Calculated properties

With hybrid DFT (HSE06), we obtain for Sn3Ca4O10 (space group I4/mmm, no. 139) a calculated E_gap of 3.87 eV.
Calculations on MgCa2Se3 (space group Immm, no. 71) with DFT (r2SCAN) yield a calculated minimum direct band gap of 3.177 eV.
Calculations on Nb2Cr3Ru (space group R-3m) with MS0 yield a volume of 14.0 Å^3/atom.
With DFT (PBEsol), we obtain for Rb3ClBr2 (space group P-3m1, no. 164) a calculated E_gap of 4.32 eV.
Calculations on In3Ir4Ti (space group I4/mmm, no. 139) with DFT (r2SCAN) yield an electronic DOS in a window of about ±0.2 eV centered on the Fermi energy of 0.326 states/eV per atom.
Calculations on Sc3YLi4Te8 (space group C2/m, no. 12) with hybrid DFT (HSE06) yield a formation energy of -1.39 eV per atom.
Calculations on Cu3Ir2Ni (space group Pmmm, no. 47) with HSEsol yield an electronic DOS in a window of about ±0.2 eV centered on the Fermi energy of 0.475 states/eV per atom.
With DFT-LDA, we obtain for zinc-blende magnesium telluride an electron band mass of 0.16 mₑ.
Calculations on Sr2FeAsO6 (space group I4/m) (spins ferromagnetic) with hybrid DFT (HSE06) yield an electron band mass of 0.57 mₑ.
With SOGGA, we obtain for TlSe-type GaInTe2 ((100) plane strained biaxially by -3%) a volume of 26.6 Å^3/atom.
With hybrid DFT (HSE06), we obtain for MgPb2Si2O7 (space group P-421m, no. 113) a calculated minimum direct band gap of 4.078 eV and a hole effective mass mh* harmonically averaged over directions of 2.435 mₑ.
Calculations on Hf3N4 (hafnium(IV) nitride) (space group Pnma, no. 62) with HSEsol+SOC yield a calculated minimum direct band gap of 1.871 eV. Experimentally, Hf3N4 (I-43d) has a band gap of 1.8 eV (at an unstated temperature, by x-ray absorption and emission).
With MACE-MPA-0 (machine-learned potential), we obtain for CaInSn4 (space group Immm) (remark: doubtful: it relaxed to a cell whose proportions differ from the given one's by over 8%; without LO-TO splitting) an ω_max(Γ) of 153 cm^-1.
With MGGAC, we obtain for In2CuNi2 (space group P-3m1, no. 164) an electronic DOS in a window of about ±0.2 eV centered on the Fermi energy of 0.556 states/eV per atom.
With DFT (r2SCAN), we obtain for CaAu2GeS2Se2 (space group C2) (+1.2% biaxial strain in the (100) plane) a calculated E_gap of 1.32 eV.
With PBEsol+SOC, we obtain for Zn2CoY3 (space group P4/mmm, no. 123) a net magnetic moment μ of 0.07 μB per atom.
With PET-OMat-S (machine-learned potential), we obtain for In8CoY2 (space group P4/mmm, no. 123) (fixed Sc2CoIn8 cell) a bulk modulus K of 76 GPa.
Calculations on CdAsI (space group P21/m, no. 11) ((001) plane strained biaxially by -3%) with r²SCAN+D3(BJ) yield an electronic DOS in a window of about ±0.2 eV centered on the Fermi energy of 0.155 states/eV per atom, a strain-induced change in total energy of 9.249 meV atom⁻¹ and an average in-plane stress (tensile positive) of -1.525 GPa.
With vdW-DF-cx, we obtain for Mg4Y3Sr (space group P4/mmm, no. 123) a lowest Γ-point phonon frequency excluding acoustic modes (imaginary reported as negative) of 48.32 cm^-1.
Calculations on Co3BSn (space group Pm-3m, no. 221) with DFT (r2SCAN) yield a formation energy of 0.03 eV per atom.
Calculations on CaSb2RuO6 (space group R3, no. 146) (uniaxial [0001] strain of -4.5%, laterally clamped) with OFR2 yield a net magnetic moment μ of 0.20 μB per atom.
With hybrid DFT (HSE06), we obtain for TiPtPb (space group F-43m) (on the lattice of HfPtPb) an average distance from each atom to its closest neighbor of 2.774 Å and an avg. NN distance at the Ti site (4 neighbors) of 2.774 Å.
With PBEsol+D3(BJ), we obtain for In2Rb2As2O (space group C2/m, no. 12) a calculated E_gap of 0.95 eV.
Calculations on AlScGa4Y2N8 (space group Amm2, no. 38) (under uniaxial strain of -1% in the [001] direction) with AM05 yield a calculated E_gap of 1.45 eV.